rhombohedral Be3 S1 Se3 Zn1 (R3m) by GGA-PBE → bulk modulus K 74 GPa
rhombohedral Al1 In1 Sb2 (R3m), substitutional cadmium impurity at the aluminum site (Cd<sub>Al</sub>), site fraction 1/7 by DFT-LDA → substitution energy 0.55 eV
Hf3N4 (Fd-3m) by GGA-PBEsol → atomic volume 12.9 Å³ per atom; vs measured: Hf3N4 (I-43d): volume 10.75 Å³/atom (diffraction)
trigonal Hf1 N3 Ti2 (P-3m1), neutral nitrogen vacancy (V<sub>N</sub>) (next to 3 Hf and 3 Ti), supercell size: 24 atoms, reference: pure elements by LAK (remark: doubtful: it includes the strain energy of another functional's geometry) → energy of formation 3.38 eV